Computed values

argentic fluoride, 2D sheet | PBEsol (remark: doubtful) | lattice constant a: 3.834 Å
In₅GaP₂Sb₄ (Cm) | RPBE | calculated band gap: 0.00 eV
Al2PSb (R3m), at 2 GPa | HSEsol | calculated smallest direct gap: 1.120 eV
elemental sulfur (P3₂21) | r²SCAN+D3(BJ) | hole mass (harmonic mean over directions): 1.446 m_e
hafnium vanadium germanide (Hf₁₀V₃Ge) (P6₃/mmc) | PBE | lattice constant a: 8.647 Å | lattice constant c: 8.748 Å
intermetallic RuMn₂Pd (P4/mmm) | PBEsol | net magnetic moment: 0.00 μB per atom
titanium bismuth iron oxide (TiBiFe₂O₆) (R3), (0001) biaxial strain, ε = -1% | PBEsol | net magnetic moment: 0.02 μB per atom
titanium vanadium oxide (Ti₃VO₈) (C2/m), +3% [010] uniaxial strain, lateral dimensions fixed | r2SCAN | largest spin moment on one atom: 0.964 μB
Fe₅B₂Si (I4/mcm), +1.5% [001] uniaxial strain, lateral dimensions fixed | AM05 | net magnetic moment: 1.11 μB per atom [measured: unstrained Fe5B2Si (tetragonal Cr5B3 type, I4/mcm): saturation moment per atom = 1.133 μB (ceramic, 5 K, SQUID magnetometry)]
intermetallic MgCu₂ (Fd-3m) | PBE+D3 | volume: 13.8 Å³ per atom [measured: volume = 14.42 Å³/atom (diffraction)]
CsCl-type cobalt monoaluminide | EAM (force field) | volume: 13.1 Å³ per atom
AsAlN₂ (P3m1) | r2SCAN | volume: 14.3 Å³ per atom
SnGe3Se4 (Cmmm) | PET-OMAD-S (machine-learned potential) (remark: without LO-TO splitting) | highest zone-center phonon frequency: 162 cm⁻¹
BiSbO4 (Cmmm) | GW (G0W0@PBE) | calculated band gap: 1.70 eV
ordered Sn₀.₅Ge₀.₅Te, 2D sheet | PBE | calculated band gap: 0.85 eV
ordered Hf₀.₂₅Ti₀.₇₅O₂ (C222), ε_[010] = +1.2%, uniaxial | LDA | mean electron effective mass: 0.64 electron masses
intermetallic SrZn₂Ga₂ (P4/nmm) | PBE | volume: 20.9 Å³ per atom
ordered Si₀.₅Ge₀.₅ (Pmna), (001) biaxial strain, ε = -3% | PBEsol (remark: without LO-TO splitting) | highest zone-center phonon frequency: 512 cm⁻¹ [measured: Si0.5Ge0.5 (diamond-type random alloy, Fd-3m): highest zone-centre phonon = 490 cm⁻¹ (film, 300 K, Raman scattering)]
vanadium tungsten niobium sulfide (VW₂NbS₈) (Pmm2), ε_[100] = +2%, uniaxial | PBE+D3(BJ) | longest distance from V to its first shell of neighbours: 2.377 Å | mean transverse strain: -0.352 %
scandium manganese germanide (Sc₃MnGe₃) (Pnma) | PBE | formation energy: -0.68 eV per atom
4H-SiC (P63mc), at 9 GPa | PBEsol (remark: without LO-TO splitting) | highest zone-center phonon frequency: 948 cm⁻¹ [measured: SiC (3-layer polytype, F-43m) at ambient pressure: highest zone-centre phonon = 795 cm⁻¹ (Raman)]
La2GaYO6 (R-3) | WC | hole mass (harmonic mean over directions): 1.289 m_e
Sc2TaVAl2As2 (Pm), at 3 GPa | MACE-MPA-0 (machine-learned potential) | volume: 16.8 Å³ per atom
chromium vanadium selenide (CrVSe₄) (Imma), pressurized to 2 GPa | MACE-MPA-0 (machine-learned potential) | volume: 20.3 Å³ per atom